DFT results

Crystal; Symmetry; System; measured; Method; Remark; Highest optical phonon frequency at Γ [cm^-1]
Ga2O3; R3m, rhombohedral; -; Ga2O3 (C2/m): highest zone-centre phonon 767 cm⁻¹ (at room temperature, by Raman scattering, on a single crystal); PBEsol; without LO-TO splitting; 692
GeZrO3; Pnma, orthorhombic; -; -; MACE-MPA-0 (machine-learned potential); without LO-TO splitting; 606
VFe2Al; Fm-3m; -; -; PBEsol; without LO-TO splitting; 389
BaSrAs; Imm2; -; -; MACE-MPA-0 (machine-learned potential); without LO-TO splitting; 128
PtCs2F6; P-3m1, trigonal; -; highest zone-centre phonon 590.7 cm⁻¹ (low-temperature Raman); PBE; without LO-TO splitting; 544
Pb2CGe; R3m, rhombohedral; -; -; PET-OMAD-S (machine-learned potential); without LO-TO splitting; 442
CoAlY2O6; P-6m2, hexagonal; -; -; MACE-MPA-0 (machine-learned potential); "not the ground state; without LO-TO splitting"; 779
NbTiPb2Se6; P-3m1, trigonal; -; -; PET-OMAD-S (machine-learned potential); without LO-TO splitting; 290
AlNaS2; I4_1/amd, tetragonal; -; -; SevenNet-l3i5+D3(BJ) (machine-learned potential); without LO-TO splitting; 489
NbBiK2O6; Pmm2, orthorhombic; -; -; PBEsol; without LO-TO splitting; 688
WMoS2Se2; -; sheet, +2.25% biaxial strain in its plane; -; r2SCAN; without LO-TO splitting; 401
BiAlO3; R-3, rhombohedral; +2.4% equibiaxial strain in (0001); -; r2SCAN+D4; without LO-TO splitting; 717